[DFT (r2SCAN)] Sr3Ti4F18 (P-1): heat of formation = -3.80 eV per atom
[r2SCAN+rVV10] UOCl4 (I4/m): compression modulus = 21 GPa
[hybrid DFT (HSE06)] Li3SCl (R3c): computed band gap Eg = 5.45 eV
[DFT (PBE)] NdRu2Si2 (I4/mmm): mean atomic volume = 17.5 A^3/atom [lab value: volume 17.12 Å³/atom (diffraction)]
[DFT (r2SCAN)] GdCuSi (P6_3/mmc): compression modulus = 95 GPa
[vdW-DF3-opt2] BiGaO3 (Cm): mean atomic volume = 13.1 A^3/atom
[DFT (r2SCAN)] LaYGe3 (Cmme): heat of formation = -0.83 eV per atom
[r2SCAN+rVV10] La2CuGa3 (P6/mmm): elastic shear modulus = 41 GPa, elastic modulus (E) = 104 GPa
[r2SCANh] Lu2BeTiO6 (Pc): computed min. direct gap = 4.80 eV, ρ = 8.09 g/cc
[DFT (PBE)] DyAlGe (Cmcm): ρ = 7.10 g/cc, energy relative to the most stable decomposition products = -34 meV/atom, DOS(EF) = 0.28 per eV per atom
[DFT (r2SCAN)] CoSiP (Pmn2_1): ρ = 5.07 g/cc, energy relative to the most stable decomposition products = 156 meV/atom, atomization energy per atom = 4.57 eV per atom, DOS(EF) = 0.26 per eV per atom
[DFT (PBE)] Mg2Hf3Ta2O13 (C2/m): mean atomic volume = 13.5 A^3/atom
[r2SCAN+rVV10] GdSb2O4Br (P2_1/c): maximum on-site magnetic moment = 6.86 μ_B, μ_0M_s = 0.00 T, energy by which FM order is favored over the best competing order = -1 meV per magnetic atom
[r2SCAN+U] NaLaMn2O6 (R32): mean atomic volume = 10.6 A^3/atom
[vdW-DF3-opt2] ScOBr (Pmmn): heat of formation = -2.92 eV per atom
[r2SCAN+rVV10] Y2Te3 (Fddd): total magnetic moment per atom = 0.00 μ_B/atom
[DFT (r2SCAN)] Mn2ReTcO6 (R3): computed band gap Eg = 0.87 eV
[r2SCAN+rVV10] CsPdCl3 (P63/mmc): maximum on-site magnetic moment = 1.19 μ_B, μ_0M_s = 0.00 T, energy by which FM order is favored over the best competing order = -34 meV per magnetic atom
[DFT (r2SCAN)] Li6NbPS8 (F-43m): total magnetic moment per atom = 0.00 μ_B/atom
[r2SCAN+U] CoCrO(PO4) (C2/m): maximum spin polarization of the current over all directions = 0.0 %, maximal altermagnetic spin-splitting energy = 0.00 eV, mean altermagnetic spin-splitting energy ⟨ΔE⟩ = 0.000 eV, E(lowest non-altermagnetic order) − E(lowest altermagnetic order) = -17.0 meV per magnetic atom
[r2SCAN+rVV10] α-Cu(IO3)2: mean atomic volume = 14.0 A^3/atom
[DFT (r2SCAN)] Co4Ni3Pt (R-3m): total magnetic moment per atom = 1.24 μ_B/atom
[r2SCAN+rVV10] Mo3Se4Cl4 (P3m1): heat of formation = -0.97 eV per atom
[DFT (PBE)] Rb4EuSi2Te6 (R3): total magnetic moment per atom = 0.54 μ_B/atom